First-principles data

[r2SCAN] V8O6(OH)10S in P-1 (remark: the magnetic order is undecided): magnetic moment per atom = 0.5 Bohr magnetons per atom
[r2SCANh] NiTh2S4 in P21: cell volume per atom = 21 Å³ per atom
[r2SCAN] CoNi9(010) slab in Cmcm, orthorhombic: r²SCAN adsorption energy of OH = -0.72 eV
[LDA] Hf6Cd4Tl2N3 in C2/m, monoclinic: volumetric mass density = 12.88 g/cm³, energy relative to competing phases = -15 meV atom⁻¹, electronic density of states at the Fermi level N(EF) = 0.39 per eV per atom
[r2SCAN] SrSn3F12 in P21, monoclinic: magnetic moment per atom = 0.0 Bohr magnetons per atom
[r2SCAN+rVV10] CsCl-type LuPd in Pm-3m: volumetric mass density = 11.90 g/cm³, energy relative to competing phases = -52 meV atom⁻¹, cohesive energy = 5.46 eV/atom, electronic density of states at the Fermi level N(EF) = 0.51 per eV per atom
[RPBE] rock-salt ZrC in Fm-3m, (100) surface, slab: large: ΔE_O (RPBE) = -0.06 eV
[r2SCAN] Ta4Ga2C3 in P-3m1, trigonal: formation energy per atom = -0.5 eV/atom
[the study of adsorption in HSE06 (starting from r2SCAN's structures)] Sc2GeSe(10-14) slab in R-3m, rhombohedral: O adsorption energy (HSE06) = -0.66 eV
[SCAN] W2Be3Si in P63/mmc, hexagonal: magnetic moment per atom = 0.0 Bohr magnetons per atom
[HSE06] ZrGeTe4 in Cmc21, orthorhombic: calculated lowest direct bandgap = 0.70 eV, calculated SOC-corrected band gap = 0.47 eV; vs experiment: band gap 0.5 eV (photoresponse onset)
[r2SCAN+U] Ca2FeAlO6 in P21/c, monoclinic: volumetric mass density = 4.25 g/cm³, energy relative to competing phases = 41 meV atom⁻¹
[PBEsol] Ta7Nb2Au4C6 in P2/m, monoclinic: volumetric mass density = 14.80 g/cm³, energy relative to competing phases = 43 meV atom⁻¹, electronic density of states at the Fermi level N(EF) = 0.42 per eV per atom
[r2SCAN] Be2GeSiN4 in I-4, tetragonal: shear elastic modulus = 170 GPa, Young's modulus = 408 GPa
[r2SCAN] silicon dioxide (SiO2) in R-3c, rhombohedral: compression modulus = 130 GPa; vs experiment: SiO2 (amorphous, fused silica): bulk modulus 38 GPa
[r2SCAN] Y2ThRu in Pnma, orthorhombic: shear elastic modulus = 30 GPa, Young's modulus = 78 GPa